## In2ZrSe3 (P21/m)
evGW0 from r2SCAN results
minimum direct band gap (evGW0): 0.76 eV

## LiBiTe2 (R-3m)
r²SCAN results
mass density: 6.53 g/cm^3
E_coh: 2.70 eV atom⁻¹

## scheelite-type AgReO4
r2SCAN+rVV10 results
mass density: 7.36 g/cm^3
formation energy with respect to competing phases: -151 meV per atom
E_coh: 5.19 eV atom⁻¹
observed: density = 6.933 g/cm³

## Pu2In (P63/mmc)
r²SCAN results
maximum local magnetic moment: 5.55 μB
magnetization: 0.00 T
magnitude of the spin polarisation of the Fermi-level density of states: 0.00 %
ferromagnetic stabilization energy relative to the lowest competing magnetic order: -13 meV per magnetic atom

## Sr15CaIn16O40 (P1)
r2SCANh results
cell volume per atom: 15.4 Å^3/atom

## B4 MgSe
r2SCAN+rVV10 results
shallow-donor binding energy in the hydrogenic effective-mass approximation: 73.6 meV
effective Bohr radius of a hydrogenic donor: 14.7 Å
static dielectric constant for point-charge screening: 6.7

## Magnéli phase Ti8O15
r2SCAN+U results
bulk elastic modulus: 198 GPa

## MgGa2O4 (P4122), neutral O vacancy
r²SCAN results
change in net magnetic moment per vacancy: 0.00 μB

## Ag2GaBSe4 (I-4), temperature: 300, carriers: electrons, doping: 19
AMSET in r2SCAN with spin-orbit coupling results
μe (AMSET, 300 K): 442 cm2/V·s
n-type Seebeck coefficient S (10¹⁹ cm⁻³, 300 K, AMSET): -95 μV/K
peak n-type thermoelectric power factor S²σ at 300 K from AMSET: 6.8 μW/(cm K²)

## Ti3CuS (Cmcm)
HSE06 results
calculated energy gap: 0.00 eV

## La2Ir3Sn5 (Ibam), (101) surface
r²SCAN results
non-dissociative H2O adsorption energy with the r2SCAN functional: -0.81 eV

## SrMg2Cu9 (P63/mmc)
r²SCAN results
bulk elastic modulus: 98 GPa

## CeTe2I2 (C2/m)
r2SCAN+rVV10 results
mass density: 5.36 g/cm^3
formation energy with respect to competing phases: 101 meV per atom
E_coh: 3.55 eV atom⁻¹

## Ti5Al2Sn (I4/mmm), (100) facet
r²SCAN results
work function Φ: 4.12 eV

## Fe2B2O5 (P-1)
r2SCAN+U results
cell volume per atom: 10.1 Å^3/atom

## K2Pb2Te3 (Pnma)
r2SCAN+rVV10 results
shear modulus G: 11 GPa
Young's modulus (Y): 27 GPa

## Tb4Ag4Ga2Al6H (P2), without spin polarization
r²SCAN results
cell volume per atom: 18.7 Å^3/atom

## Sr3GaN3 (P63/m), (0001) facet
r²SCAN results
surface energy γ: 0.60 J m⁻²

## Sr2NiNbO6 (I4/m), neutral O vacancy, O-rich limit
r²SCAN results
ΔEf: 1.89 eV

## MnGaF5 (C2/c)
r2SCAN+rVV10 results
bulk elastic modulus: 84 GPa

## Mn4Ta2O9 (P-3c1)
r2SCAN+U results
maximum eigenvalue of the hole effective-mass tensor: 34.04 m_e
vertical energy spacing from the valence band edge to the next band below: 0.00 eV
smallest separation ΔE_min to the next band for near-edge hole states: 0.00 eV
abs(Ev↑ − Ev↓): 0.00 eV

## TlBiTe2 (R-3m)
HSE06+D3 results
calculated energy gap: 0.52 eV

## Hf3In2N2 (R-3m)
r²SCAN results
formation energy: -1.11 eV atom⁻¹

## Gd3GaO6 (Cmc21)
HSE06 results
calculated lowest direct bandgap: 5.43 eV
calculated band gap including spin-orbit coupling: 5.26 eV

## Mg4CdSe5 (Cmc21), neutral Se vacancy
r2SCAN+rVV10 results
change in net magnetic moment per vacancy: 0.00 μB

## Nd3CuGa3 (C2/m), (100) facet
r²SCAN results
work function Φ: 2.39 eV

## Sr8Ca15YSb16 (Cm)
HSEsol results
net spin moment: 0.00 μ_B/atom

## Mg2CdWO6 (R3)
HSE06 results
formation energy: -2.22 eV atom⁻¹

## YMg3Ga2 (Immm), (011) surface
RPBE results
Cl adsorption energy (RPBE): -2.064 eV

## Hf3ZrO8 (P-1), S interstitial
r2SCAN, against HSE06's band edges results
donor ionization energy: 2.69 eV
acceptor transition level relative to the valence band maximum: 3.13 eV
ionization energy of the deepest defect level, measured from the nearer band edge: 2.69 eV

## In5As3S3 (Cm)
r²SCAN results
cell volume per atom: 28.1 Å^3/atom

## BaWO4-II
r2SCAN+rVV10 results
bulk elastic modulus: 80 GPa
observed: BaWO4 (scheelite, I41/a): bulk modulus = 57 GPa (powder x-ray diffraction under pressure)